Computed values

Formula & Symmetry & Case & expt. & Theory & Remark & Highest zone-center phonon [cm-1] \\
\hline
VGe & P213 & - & - & r2SCAN & without LO-TO splitting & 336 \\
tetragonal Pb$_{5}$C$_{4}$Ge & #82 & - & - & PBEsol & without LO-TO splitting & 514 \\
tetragonal Sr$_{5}$SSe$_{4}$ & #139 & at p = 1 GPa & - & PBEsol & without LO-TO splitting & 235 \\
orthorhombic VBaN$_{3}$ & #63 & - & - & PET-MAD-S 1.6 (machine-learned potential) & without LO-TO splitting & 1166 \\
Cd2PbS3 & P63mc & - & - & PBEsol & without LO-TO splitting & 295 \\
skippenite (Bi2Se2Te) & R-3m & +3.6% shear strain between [1-100] and [11-20] & unstrained Bi2Se2Te (rhombohedral tetradymite-type, R-3m): highest zone-centre phonon 159 cm⁻¹ (300 K, polarised micro-Raman) & r2SCAN+D3(BJ) & without LO-TO splitting & 172 \\
tetragonal K$_{2}$RbFrOI$_{2}$ & #107 & - & - & N12 & without LO-TO splitting & 279 \\
tetragonal Mg$_{2}$SeTe & #122 & at p = 1.5 GPa & - & PBEsol & without LO-TO splitting & 312 \\